{"formula": "titanium zirconium carbide Ti₂ZrC₃", "sg": "I4/mmm, no. 139", "case": "on the lattice of Ti2VC3", "xc": "DFT (PBEsol)", "electrical resistivity at 300 K [uOhm cm]": 10.1}
{"formula": "rock-salt TaC", "sg": "Fm-3m", "case": "+0.8% biaxial strain in the (001) plane", "xc": "DFT (r2SCAN)", "electrical resistivity at 300 K [uOhm cm]": 21.9, "experiment": "unstrained TaC (fcc, Fm-3m): resistivity 30 μΩ cm (pyrolytic deposit)"}
{"formula": "TiMo₃ intermetallic", "sg": "P2/m, no. 10", "xc": "DFT (PBEsol)", "electrical resistivity at 300 K [uOhm cm]": 10.2}
{"formula": "hafnium niobium silicide HfNbSi₂", "sg": "P4/mmm, no. 123", "xc": "DFT (PBEsol)", "electrical resistivity at 300 K [uOhm cm]": 56.1}
{"formula": "MoTaCN", "sg": "P3m1, no. 156", "xc": "DFT (r2SCAN)", "electrical resistivity at 300 K [uOhm cm]": 39.8}
{"formula": "B2 W₀.₅Mo₀.₅", "sg": "Pm3̄m, no. 221", "xc": "DFT (r2SCAN)", "electrical resistivity at 300 K [uOhm cm]": 6.2}
{"formula": "beta-lithium aluminide", "case": "-1.5% uniaxial strain along [111]", "xc": "DFT (r2SCAN)", "electrical resistivity at 300 K [uOhm cm]": 34.9, "experiment": "unstrained LiAl (Fd-3m): resistivity 21 μΩ cm (295 K)"}
{"formula": "HfZrN2", "sg": "P4/mmm", "xc": "DFT (PBEsol)", "electrical resistivity at 300 K [uOhm cm]": 11.1}
{"formula": "fluorite-type platinum dialuminide", "sg": "Fm3̄m, no. 225", "xc": "DFT (PBEsol)", "electrical resistivity at 300 K [uOhm cm]": 6.8}
{"formula": "1T-lithium titanium disulfide", "sg": "P3̄m1, no. 164", "xc": "DFT (r2SCAN)", "remark": "doubtful", "electrical resistivity at 300 K [uOhm cm]": 131.8}
{"formula": "fcc elemental silver", "xc": "DFT (r2SCAN)", "electrical resistivity at 300 K [uOhm cm]": 1.8, "experiment": "resistivity 1.59 μΩ cm (DC)"}
{"formula": "TaNb2CN2", "sg": "P-6m2", "xc": "DFT (r2SCAN)", "electrical resistivity at 300 K [uOhm cm]": 20.5}